First-principles data

Formula; Symmetry; System; Functional; Result; experiment
RuNbWTa; F4̄3m, cubic; -; PET-OMAD-S (machine-learned potential); "longitudinal wave velocity of the polycrystalline aggregate 5.066 km s⁻¹; vt (polycrystal) 2.617 km s⁻¹; θD from the mean sound velocity 347.2 K"; -
ScGe₂; Cmcm, orthorhombic; -1% isotropic strain within the (001) plane; LDA (VWN); theoretical VBM–CBM gap 0.00 eV; unstrained ScGe2 (Cmcm): band gap = 0 eV (a metal, no gap)
V₂HfSnS₈; P2/m, monoclinic; -; HSE03; total magnetic moment per atom 0.17 μB/atom; -
Sc₂Sr₃O₅Se; P4/mmm, tetragonal; -; MACE-MPA-0 (machine-learned potential); "Hill-averaged shear modulus GH 38.10 GPa; isotropic Young's modulus in the Voigt–Reuss–Hill (VRH) scheme 100.1 GPa; single-crystal elastic constant C11 167.8 GPa; single-crystal elastic constant C12 91.46 GPa; single-crystal elastic constant C13 46.74 GPa; single-crystal elastic constant C33 125.1 GPa"; -
TlClBr₂; P1, triclinic; -; PET-MAD-S 1.6+D3(BJ) (machine-learned potential); minimum optical phonon frequency ω_min at the Γ point (imaginary modes negative) 35.48 cm⁻¹; -
Al₄Ti₂Ta; I4/mmm, tetragonal; -; PBEsol; "minimum optical phonon frequency ω_min at the Γ point (imaginary modes negative) 94.99 cm⁻¹; phonon-limited in-plane resistivity ρab at 300 K 61.80 μΩ-cm; e-ph resistivity at 300 K (I ∥ c) 20.87 μΩ-cm; electron-phonon mass enhancement parameter λ 0.314; electronic mean free path ℓ at 300 K 5.196 nm"; -
Au₄NiMg₂; I4/mmm, tetragonal; -; PBEsol; volume per atom 17.0 Å3/atom; -
Zn₅Mg₂Se₇; R3m, rhombohedral; -; PBEsol; "single-crystal elastic constant C13 36.41 GPa; single-crystal elastic constant C33 109.4 GPa; single-crystal elastic constant C44 17.27 GPa; isotropic Poisson ratio (VRH) 0.331; longitudinal wave velocity of the polycrystalline aggregate 4.344 km s⁻¹; vt (polycrystal) 2.186 km s⁻¹"; -